First-principles data

Formula  Space group  System  experiment  Functional  Remark  Theoretical E_g [eV]
In5P2As3  I-4m2  -  In5P2As3 (alloy, F-43m): band gap 0.79 eV (film, 77 K, photoluminescence)  HSE06  -  0.74
lead tin selenide Pb3SnSe4  R-3m  -  -  TASK  -  1.02
C1 Hf3 N2  I4/mmm  -  -  HSE06  -  0.00
Cd5 Mg1 S2 Te4  P3m1  at 1.5 GPa  -  HSE06  -  1.10
CsO4I  F-43m  -  -  PBEsol+D3(BJ)  -  2.21
indium oxide In2O3  C2/m  -  In2O3 (bixbyite, Ia-3): band gap 2.93 eV  HSE06  -  2.05
tungsten germanide W3Ge  Pm-3n  on the lattice of Cr3Ge  -  HSE06  -  0.00
Ca6 O2 Se3  C2/m  +0.5% biaxial strain in the (001) plane  -  evGW@r2SCAN  -  1.70
cesium gold scandium hydride Cs2AuScH6  Cm  -  -  DD-RSH-CAM  -  4.73
magnesium zinc selenide MgZnSe2  Pmn2_1  -  -  r²SCAN  -  2.42
3R-WSe2  R3m  -0.5% biaxial strain in the (0001) plane  unstrained WSe2 (phase not stated): band gap 1.2 eV (multilayer, approximate)  HSE06+D3(BJ)  -  1.29
A-type Y2O3  P-3m1  -  Y2O3 (Ia-3): band gap 5.6 eV (approximate value)  GW (G0W0@r2SCAN)  -  6.03
F1 I1 Rb1  I4/mmm  -  -  HSE06  -  2.56
Cu2 Mg1 Se1 Si1 Te3  Cm  -  -  HSE06  -  1.65
Ga2 Hg1 Se2 Te2  C2  -  -  evGW0@r2SCAN  -  1.69
silver thallium iodide AgTlI2  I4/mcm  at 3 GPa  -  HSE06  -  1.80
rubidium lead cadmium selenide Rb2PbCd2Se4  C2/m  +1% uniaxial strain along [010]  -  r2SCAN+rVV10  -  1.56
BeGaAlTe4  I-4  +1.6% biaxial strain in the (001) plane, other dimensions held  -  GW (G0W0@PBEsol)  -  1.93
CaAgGaTe3  Cm  -  -  r²SCAN  -  0.58
I1 Se1 Y1  Pmmn  on the lattice of YSI  -  DD-r2SCANH  -  3.71
SnGe  C2/m  at 2 GPa  -  mBEEF  -  0.00
Ag1 C4 Ga1 N2 P2  Cmm2  -  -  PBEsol  -  3.25
Nb2PtNi intermetallic  P4/mmm  -  -  PBEsol  -  0.00
Al1 B2 P3  P3m1  at 4 GPa  -  PBE0-1/3  -  1.87
barium zinc bismuth fluoride BaZnBiF  P4/nmm  -  -  PBEsol  -  0.00
Ba4O3  P-43m  +1.2% biaxial strain in the (111) plane  -  r²SCAN  -  0.29
lanthanum platinum germanide La2PtGe3  Imm2  -  -  PBEsol  -  0.00
InYTe2  R3m  on the lattice of InBiTe2  -  r²SCAN  -  0.44
NaCl-type GaN  -  -  GaN (phase not stated): band gap 3.4 eV (direct, approximate)  r²SCAN  -  1.10
MnPdNi2 intermetallic  C2/m  -  -  HSE03  doubtful: it relaxed to a cell whose proportions differ from the given one's by over 8%  0.00
Ba2Ga2O5  C2/m  on the lattice of Ba2In2O5  -  r2SCAN+D3(BJ)-ATM  -  2.15
Li3 P1 Se4  Pmn2_1  at 6 GPa  -  GW (G0W0@HSE06)  -  3.62